According to r²SCAN, Fe2HfRu2Ti2Zr in P-4m2 has a C33 of 383.4 GPa, a C44 of 75.78 GPa, an isotropic Poisson ratio (VRH) of 0.289, a polycrystalline P-wave velocity of 5.899 km/s, a transverse sound velocity vt of the polycrystalline aggregate of 3.212 km/s and an elastic Debye temperature θD of 432.4 K.

According to HSE06+D3, LiOTl in C2/m has a calculated lowest direct bandgap of 1.137 eV and an energy relative to the Pmmn phase of 73.12 meV per atom.

At the HSE level, F2H4InLu in I4/mmm shows a V/N of 16.9 A^3/atom.

According to r²SCAN, Pb2MgZnSe4 in Pm has a hole effective mass (harmonic mean over directions) of 0.656 m0.

According to LDA, Cd4As3P5 in P1 (remark: doubtful: it includes the strain energy of another functional's geometry) has an E_f of -0.01 eV atom⁻¹.

At the HSE level, Mg3Pb3SSe5 in P3m1 shows a calculated energy band gap of 0.97 eV.

According to GGA-PBEsol, CoF6GaRb in P-31c has a V/N of 16.2 A^3/atom.

According to GGA-PBEsol, C2Mn2Y in I4/mmm (antiferromagnetic order between adjacent (110) planes) has a magnetization M of 0.00 μB per atom.

According to HSE, CoCu in Pm-3m (remark: doubtful: it includes the strain energy of another functional's geometry) has an E_f of 0.26 eV atom⁻¹.

Experimentally, unstrained C4H3N3 (Pc) has a volume of 10.74 Å³/atom (158 K, diffraction). At the r²SCAN+D3(BJ)-ATM level, C4H3N3 in Pc (+1.5% uniaxial strain parallel to [001]) shows a V/N of 10.5 A^3/atom.

According to MACE-MPA-0 (machine-learned potential), Au3CuNi2Sn6 in P-31m ((0001) in-plane biaxial strain of +0.5%) has a V/N of 20.8 A^3/atom.

At the r²SCAN+D3(BJ) level, 1T-NbSe2 shows an average DOS within approximately ±0.2 eV of the Fermi level of 0.599 states/eV per atom, a Fermi velocity averaged over the Fermi surface of 4.552 10⁵ m/s, an isotropic shear modulus μ (Hill approximation) of 30.14 GPa, a modulus of elasticity (Hill average) of 73.45 GPa, an energy difference ΔE with respect to the trigonal prismatic 2H phase of 25.82 meV per atom and an isotropic Poisson ratio (VRH) of 0.218.

According to GGA-PBEsol, La2MgO6Si in R-3 has a C11 of 264.1 GPa, a C13 of 100.3 GPa, a C33 of 352.0 GPa, a C44 of 90.19 GPa and a hole effective mass (harmonic mean over directions) of 1.757 m0.

According to vdW-DF-cx, F3PS in Pmn2_1 (external pressure of 6 GPa) has an effective mass of electrons of 1.19 m0.

According to MACE-MPA-0 (machine-learned potential), AlIn3Sr4 in Pmm2 ([100], [001] shear strain component = +3.6%) has a strain energy of 1.420 meV per atom and a shearing stress (τ) of 0.362 GPa.

According to r²SCAN, RuSiZr in Ima2 has an average DOS within approximately ±0.4 eV of the Fermi level of 0.380 states/eV per atom and an energy relative to the P-62m phase of -5.30 meV per atom.

At the GGA-PBEsol level, Sc6PtTe2 in P-62m (remark: without LO-TO splitting) shows a highest Γ-point phonon frequency of 258 cm-1.

According to PET-MAD-S 1.6 (machine-learned potential), Ag3F7Hf in R3m has a min. optical phonon freq. at Γ (imag. as negative) of 52.84 cm-1.

At the r²SCAN level, CdS4SiTl2 in I-42m shows a density of 5.669 g/cm^3, an average nearest-neighbor distance ⟨dNN⟩ of 2.475 Å, a cell parameter a of 7.818 Å, a lattice constant c of 6.494 Å and an average Si-site bond length (4 nearest neighbors) of 2.148 Å.

At the r²SCAN level, IrSbTe in P2_13 shows a V/N of 22.3 A^3/atom.

At the WC level, CoHfMnRh in F-43m shows a magnetization M of 1.25 μB per atom.

At the r²SCAN+D3(BJ) level, cinnabar-type HgO ((10-10) in-plane biaxial strain of -0.75%) shows an effective mass of electrons of 2.25 m0.

At the PET-OMat-S (machine-learned potential) level, In2NSb in R3m ([0001], [11-20] shear strain component = +4.5%) shows a strain energy of 1.625 meV per atom and a shearing stress (τ) of 0.484 GPa.

At the r²SCAN+rVV10 level, Ta2Ni2AlIn in P-4m2 shows an E_f of -0.22 eV atom⁻¹.